We ran rVV10 on CoCl₂ (space group C2/m, no. 12) and found that its isotropic shear modulus μ (Hill approximation) is 13.65 GPa, its E_Hill is 35.46 GPa, its maximum atom-resolved spin moment is 2.473 μB and its ν_VRH is 0.299. Experimentally, CoCl2 (rhombohedral, R-3m) has an ordered moment of 3.1 μB (for Co, neutron diffraction). When TiPtSiGe (space group Pmn2₁, no. 31) (uniaxially strained by +2% along [100]) is calculated with DFT-r2SCAN, the a is 3.670 Å, the unit-cell edge length b is 5.539 Å, the c is 6.310 Å, the theoretical density is 8.897 g/cm^3, the mean nearest-neighbor separation is 2.554 Å and the min. Ge–1NN distance is 2.560 Å. When Ag7In3 (space group P3m1) (-2.25% biaxial strain in the (0001) plane) is calculated with LDA (VWN), the D(E) averaged from about 0.2 eV below to about 0.2 eV above EF is 0.320 states/eV per atom. We ran DFT-PBEsol on a free-standing 2D crystal of VS₂ (uniaxial ε = +1.5% along the shortest lattice translation) and found that its magnetization M is 0.3 μB per atom. We ran MACE-MPA-0 (machine-learned potential) on Pb2TiRuO6 (space group Pmm2) (-1.6% biaxial strain in the (001) plane) and found that its elastic strain energy is 4.078 meV atom⁻¹ and its half-trace of the in-plane stress tensor (compression negative) is -3.269 GPa. When LiAg (space group P3m1, no. 156) (uniaxially strained by +1% along [112̄0]) is calculated with PET-OMat-S (machine-learned potential), the average volume per atom is 17 Å³ per atom. When unstrained LiAg (Pm-3m) is measured, the volume is 15.90 Å³/atom (diffraction). We ran PET-OMAD-S (machine-learned potential) on ordered In₀.₅Ga₀.₅Sb (space group P3m1, no. 156) and found that its average volume per atom is 32 Å³ per atom. When InGaP2 (space group P3m1) (on the lattice of InGaAs2) is calculated with DFT-PBE, the mean nearest-neighbor separation is 2.538 Å and the mean distance between the phosphorus site and the 4 closest atoms is 2.590 Å. We ran DFT (LDA) on BiSbSe₃ (space group Immm, no. 71) and found that its calculated band gap is 0.0 eV. We ran DFT-PBE on ordered Mg₀.₄Zn₀.₆O (space group R3m, no. 160) (external pressure of 6 GPa) and found that its ΔV/V0 is -4.319 %. When diamond (C) (uniaxial strain ∥ [001]: -3%, transverse dimensions constant) is calculated with HSE06@PBE, the calculated band gap is 4.5 eV. Experimentally, unstrained C (diamond, Fd-3m) has a band gap of 5.4 eV (300 K). When CaIrS2O (space group Cmcm) (at 10 GPa) is calculated with DFT-PBEsol, the calculated band gap is 0.0 eV. We ran DFT-PBE on TiVGeSi₃ (space group C2, no. 5) (uniaxially strained by +1.6% along [001]) and found that its average volume per atom is 14 Å³ per atom. We ran DFT-r2SCAN on GeCSi₂O₈ (space group P3, no. 143) and found that its calculated Eg^dir is 4.771 eV. When AlTaC₂ (space group P3m1, no. 156) is calculated with rSCAN (remark: doubtful: it includes the strain energy of another functional's geometry), the formation energy is -0.1 eV atom⁻¹. We ran DFT-PBEsol on ordered Hf₀.₅Zr₀.₅N (space group P4mm, no. 99) (+2% (001) biaxial strain) and found that its half-trace of the in-plane stress tensor (compression negative) is 11.56 GPa. When ordered In₀.₅Ga₀.₅Se₀.₅Te₀.₅ (space group P6̄m2, no. 187) is calculated with AM05 (remark: doubtful: it includes the strain energy of another functional's geometry), the formation energy is -0.4 eV atom⁻¹. We ran DFT-PBEsol on Pt₃NiGeSi₃ (space group Pm, no. 6) and found that its min. Pt–1NN distance is 2.345 Å and its distance from platinum to the furthest atom in its first coordination sphere is 2.934 Å. We ran SevenNet-0 (machine-learned potential) on L12 Pt₃Fe (remark: not the ground state) and found that its longitudinal sound velocity vl (polycrystalline) is 4.304 km s⁻¹, its transverse sound velocity vt of the polycrystalline aggregate is 1.757 km s⁻¹ and its ΘD (elastic) is 242.2 K. We ran vdW-DF-C09 on CdCl2-type NiI2 (space group R-3m) (remark: not the ground state; without LO-TO splitting) and found that its ω_max(Γ) is 178 cm^-1. When InAlO3 (space group R3c) (+4.5% biaxial strain in the (0001) plane, other dimensions held) is calculated with DFT-PBE, the electron effective mass is 0.22 m0. We ran vdW-DF-cx on MoSeTe (space group P6₃mc, no. 186) and found that its formation energy is -0.4 eV atom⁻¹. We ran DFT (LDA) on YTaCu₂Si₄ (space group P4mm, no. 99) and found that its calculated band gap is 0.0 eV. When ordered TiS₁.₅Te₀.₅ (space group P3m1, no. 156) is calculated with PBE+D3(BJ), the average volume per atom is 20 Å³ per atom.